DFT results

- bismuth(III) oxide (P31c), (0001) plane strained biaxially by -1.2%: DSH computed band-gap energy 2.67 eV; vs experiment: unstrained Bi2O3 (P21/c): band gap 2.8 eV (approximate)
- Au2MgSiS3Se (Cm): DFT-HSE06 computed band-gap energy 1.95 eV
- hafnium silicate (F-43m), uniaxially strained by -2.4% along [110]: evGW0@r²SCAN computed band-gap energy 7.38 eV; vs experiment: unstrained HfSiO4 (amorphous): band gap 6.0 eV
- YCuSi (P4/nmm), at 3 GPa: DFT-HSE06 computed band-gap energy 0.00 eV
- Sn3SeTe2 (C2/c), -0.8% biaxial strain in the (001) plane: DFT-HSE06 computed band-gap energy 0.00 eV
- Nb8Ti (I4/mmm), (100) plane strained biaxially by -2.4%: DFT-HSE06 computed band-gap energy 0.00 eV
- Re3VS4Te4 (R3m), using the Re3SnS4Te4 cell parameters: DFT-HSE06 computed band-gap energy 0.00 eV
- ScU3Cu8Si8 (I4mm), (001) biaxial strain, ε∥ = +4.5%, ε⊥ = 0: DFT-HSE06 computed band-gap energy 0.00 eV
- Ba8Sn3GeP8 (P1): DFT-HSE06 computed band-gap energy 0.88 eV
- Cd2BiSbO6 (R-3): DFT-HSE06 computed band-gap energy 2.81 eV
- Sc2TiO (P63/mmc), (0001) plane strained biaxially by -1%: BEEF-vdW computed band-gap energy 0.00 eV
- ordered Sr0.5Ca0.5S2 (P4/nbm): GW (G0W0 from r²SCAN) computed band-gap energy 2.98 eV
- indium phosphide, under +4.5% shear between [001] and [110]: PBEsol+D3 computed band-gap energy 0.53 eV; vs experiment: unstrained InP (zincblende, F-43m): band gap 1.42 eV
- Ga2PAs (Cm), +3% biaxial strain in the (010) plane: DFT-HSE06 computed band-gap energy 1.39 eV; vs experiment: unstrained GaP0.5As0.5 (alloy, F-43m): band gap 2.05 eV
- TiRuSi (Pnma), (001) plane strained biaxially by -4.5%: mBEEF computed band-gap energy 0.00 eV
- La3CdO4 (Pm-3m): HISS computed band-gap energy 0.00 eV